Computed values

Compound & Symmetry & System & observed & Functional & Remark & Result \\
\hline
orthorhombic cesium tribromide (CsBr$_3$) & Pnma & (0 0 1) surface plane, thickness t = 14.3 Å & - & HISS & - & EA 3.56 eV \\
Zr$_4$SnSe$_{10}$ & - & substitutional scandium impurity at the zirconium site (site 1 of 2) in a sheet, 25% Sc doping & - & LDA & doubtful & work function Φ 6.30 eV \\
AuCu3 & I4/mmm & (100) surface, 7.4 Å film & - & PBEsol & - & work function Φ 4.76 eV \\
orthorhombic ZrNi$_5$B$_2$ & Immm & (1 0 0) surface plane, thickness t = 5.1 Å & - & r2SCAN & - & electronic density of states near the Fermi level (within about 0.2 eV) 0.591 states/eV per atom \\
trigonal W$_2$Al & P$\bar{3}$m1 & (11$\bar{2}$0) surface plane, thickness t = 6.6 Å & - & HSE06 & doubtful: it includes the strain energy of another functional's geometry & γ$_{surf}$ 2.76 J m⁻² \\
monoclinic Fr$_5$RbH$_2$Cl$_4$ & Cm & middle pair & - & HSE06 & doubtful: the reference from which the result counts may be unsound & pair interaction energy E$_{int}$ (negative values indicate attraction) -0.065 eV \\
cubic Ti$_6$Ir$_7$Al$_{16}$ & Fm$\bar{3}$m & substitutional gold impurity at the iridium site (site 1 of 2), on 1 of 7 sublattice sites & - & optB86b-vdW & - & electronic density of states near the Fermi level (within about 0.4 eV) 0.425 states/eV per atom \\
rhombohedral Sn$_3$BiTe$_4$ & R$\bar{3}$m & (10$\bar{1}$0) surface plane, thickness t = 6.6 Å & - & PBEsol & - & γ$_{surf}$ 0.35 J m⁻² \\
tetragonal YTOS (Y$_2$Ti$_2$O$_5$S$_2$) & I4/mmm & - & a = 3.77, c = 22.806 Å (powder diffraction) & HSE06 & - & lattice parameter a 3.756 angstrom; lattice parameter c 22.88 angstrom; crystallographic density D$_x$ 4.297 g cm⁻³; average nearest-neighbor distance 2.142 angstrom; shortest interatomic distance d$_{min}$ 1.789 angstrom \\
tetragonal WMoCuAl$_5$ & P4/mmm & substitutional manganese impurity at the tungsten site, on 1 of 4 sublattice sites & - & r2SCAN & - & lattice parameter a 3.753 angstrom; lattice parameter c 8.167 angstrom; average distance from the dopant site to its 12 nearest neighbors 2.653 angstrom; change in average atomic volume -0.684 % \\
Zr2IrPt3Si4 & P-4m2 & neutral Pt-on-Ir antisite, 40-atom cell, from the pure elements & - & r²SCAN+D3(BJ) & - & ΔE$_f$ 0.49 eV \\
rhombohedral CaC$_6$ & R$\bar{3}$m & (10$\bar{1}$0) surface plane, thickness t = 5.0 Å & - & r2SCAN & doubtful & work function Φ 3.38 eV \\
tetragonal Ti$_2$Ni$_2$Ga & P4/mbm & neutral gallium-on-titanium antisite, 30-atom host supercell, chemical potentials taken from the elemental phases & - & HSE06 & doubtful: it includes the strain energy of another functional's geometry & ΔE$_f$ 0.76 eV \\
monoclinic Sc$_4$Ni$_6$Sn$_3$Ge & Pm & - & - & MACE-MPA-0 (machine-learned potential) & - & modulus of rigidity (Hill average) 51.17 GPa; Hill-averaged Young's modulus 133.9 GPa; frequency of the highest optical mode at Γ in the computed cell 259.4 cm-1; mixing energy relative to Sc$_2$Ni$_3$Sn$_2$ and Sc$_2$Ni$_3$Ge$_2$ in the R3m structure 12.69 meV per atom; isotropic Poisson ratio (VRH) 0.308; polycrystalline P-wave velocity 5.182 km/s \\
hexagonal Ca$_2$Cu$_3$Ga & P6$_3$/mmc & (10$\bar{1}$0) surface plane, thickness t = 9.2 Å & - & r2SCAN & - & work function Φ 2.47 eV \\
tetragonal GdScSi & I4/mmm & (1 0 0) surface plane, thickness t = 4.2 Å & - & HSE06 & - & electronic density of states near the Fermi level (within about 0.2 eV) 0.440 states/eV per atom; spin polarization P close to the Fermi level 95.77 %; maximum local spin moment 7.307 Bohr magnetons \\
rhombohedral Pt$_3$Ag$_2$ & R$\bar{3}$m & (10$\bar{1}$1) surface plane, thickness t = 7.2 Å & - & EAM (force field) & - & γ$_{surf}$ 1.85 J m⁻² \\
hexagonal Cu$_3$Sn & P6$_3$/mmc & (11$\bar{2}$0) surface plane, thickness t = 13.7 Å & - & PET-OMat-S (machine-learned potential) & - & γ$_{surf}$ 0.97 J m⁻² \\
trigonal Sn$_2$GeSi$_9$ & P3m1 & neutral silicon vacancy (site 3 of 9), 48 atoms/cell & - & LAK & - & electronic density of states near the Fermi level (within about 0.4 eV) 0.155 states/eV per atom \\
rhombohedral BaMgPdAl & R3m & substitutional gallium impurity at the aluminum site, on 1 of 8 sublattice sites & - & PBEsol & - & electronic density of states near the Fermi level (within about 0.4 eV) 0.754 states/eV per atom \\
orthorhombic Co$_3$Ga$_2$Ge$_2$ & Immm & (1 0 0) surface plane, thickness t = 7.8 Å & - & r2SCAN & - & γ$_{surf}$ 1.27 J m⁻² \\
tetragonal NbRh & P4/mmm & substitutional copper impurity at the rhodium site, on 1 of 16 sublattice sites & - & r²SCAN+SOC & doubtful: it includes the strain energy of another functional's geometry & substitutional energy 0.95 eV \\
CaFe$_2$SiP & - & (100)-oriented slab, ~8 Å thick, outermost Ca replaced by Ba & - & HSE06 & doubtful & work function Φ 2.79 eV \\
triclinic Pt$_2$TeSCl$_4$ & P1 & - & - & rev-vdW-DF2 & - & formation energy -0.51 eV per atom \\
orthorhombic Rh$_5$Ge$_3$ & Pbam & - & band gap 0 eV (a metal, no gap) & HSE06 & - & calculated VBM–CBM gap 0.00 eV \\
tetragonal UCuPO & P4/nmm & - & - & PBEsol & - & calculated VBM–CBM gap 0.00 eV \\
monoclinic palladium selenite (PdSeO$_3$) & C2/m & 2D slab, 3-layer slab & - & MS0 & - & CBM effective mass 1.03 m_0 \\
tetragonal Nb$_2$Fe & I4/mmm & (1 0 0) surface plane, thickness t = 4.7 Å & - & r²SCAN+rVV10 & - & calculated VBM–CBM gap 0.00 eV \\
tetragonal Ce$_2$Pd$_2$In & P4/mbm & (1 0 0) surface plane, thickness t = 3.8 Å & - & PBEsol & - & average nearest-neighbor distance 2.718 angstrom; film thickness t from the outermost nuclear positions 2.674 angstrom; shortest interatomic distance d$_{min}$ 2.694 angstrom \\
tetragonal Y$_2$Ni$_4$CuAs$_3$ & P$\bar{4}$m2 & neutral arsenic vacancy (4-fold site), 30 atoms/cell & - & HISS & doubtful: the average over energy may be far from the value at the Fermi level itself, and can even change the other way & electronic density of states near the Fermi level (within about 0.4 eV) 0.352 states/eV per atom \\
tetragonal manganese gallate (MnGa$_2$O$_4$) & I$\bar{4}$ & neutral manganese vacancy, 35-atom host supercell, chemical potentials taken from the elemental phases & - & r²SCAN+rVV10 & - & ΔE$_f$ 4.29 eV \\
tetragonal Si$_5$C & P$\bar{4}$m2 & - & - & r²SCAN+SOC & - & electronic density of states near the Fermi level (within about 0.4 eV) 0.039 states/eV per atom \\